- Cu16Be7SnGeSi7Te32 (P-42m): HSEsol theoretical band gap E_g 0.35 eV
- Lu₃NbO₇ (C222₁), start: r²SCAN: GW (G0W0@r2SCAN) theoretical band gap E_g 4.76 eV; vs lab value: Lu3NbO7 (alloy, Fm-3m): band gap 3.8 eV (absorption edge in optical transmission)
- Cs2PdS (Cmcm): HSE06 with spin-orbit coupling theoretical band gap E_g 1.25 eV
- Li2BeO2 (P21/c): HSE06 theoretical band gap E_g 7.56 eV
- LaZrN₂ (R3̄m): r2SCAN theoretical band gap E_g 0.00 eV
- CsCu₂VS₄ (P222₁): HSE06 theoretical band gap E_g 2.02 eV
- Nb₆O (P4₂/mnm): r2SCAN theoretical band gap E_g 0.00 eV
- ThNbGe (P4/nmm): HSE06 theoretical band gap E_g 0.00 eV
- InSnS₂Cl (Pnma): HSE06 theoretical band gap E_g 2.05 eV
- CsYZnTe3 (Cmcm): HSE06+D3 theoretical band gap E_g 1.98 eV
- Ca₆RhCu₅As₆ (P6̄2m): HSE06 theoretical band gap E_g 0.00 eV
- pyrite-type RhSe₂ (Pa3̄): r2SCAN+rVV10 theoretical band gap E_g 0.00 eV; vs lab value: RhSe2 (phase not stated): optical gap 0.6 eV (298 K)
- AcGe₂ (P6/mmm): r2SCAN theoretical band gap E_g 0.00 eV
- LiGdZn₆Ni₈(CN)₃₂ (P222): r2SCAN theoretical band gap E_g 2.60 eV
- Mg38GeO40 (Pm): HSE06 theoretical band gap E_g 6.02 eV
- TlAl7P8S32 (P2): HSE06+D3 theoretical band gap E_g 3.14 eV
- PdInGa (F4̄3m): r2SCAN theoretical band gap E_g 0.00 eV
- LiBe₂BO₄ (Pmn2₁): HSE06 theoretical band gap E_g 9.77 eV
- Cs₆RbSiAs₇S₁₅ (P1): r2SCAN theoretical band gap E_g 2.25 eV
- Be₂SnSiAs₄ (C2): HSE06 theoretical band gap E_g 1.57 eV
- Ga₃₆AsN₃₅ (Pm): r2SCAN theoretical band gap E_g 0.00 eV
- antiperovskite MgCo₃C: r2SCAN theoretical band gap E_g 0.00 eV
- CuZn₁₀GaS₁₂ (P31m): r2SCANh theoretical band gap E_g 1.64 eV
- TlNi₁₅CrSi₇O₃₂ (R3m): r2SCAN+U theoretical band gap E_g 2.49 eV
- RbIn₉As₈Te₂ (R3m): HSE06 theoretical band gap E_g 0.00 eV
- KNi₈Be₄P₃ (P4/mmm): r2SCAN theoretical band gap E_g 0.00 eV
- Zn₁₁SnTe₈Se₄ (P1): HSE06 theoretical band gap E_g 1.80 eV
- SrGeTe₂ (R3̄m): HSE06 theoretical band gap E_g 2.05 eV
- RbLa7Cu16O32 (P2): r2SCAN+U theoretical band gap E_g 0.17 eV
- HgO (P3₁21): HSE06 theoretical band gap E_g 3.03 eV; vs lab value: HgO (Pnma): band gap 2.15 eV (300 K)
- MoCd₈As₁₅ (P1): HSE06 theoretical band gap E_g 0.72 eV
- PbTiI6 (P-3m1): r2SCAN+rVV10 theoretical band gap E_g 1.85 eV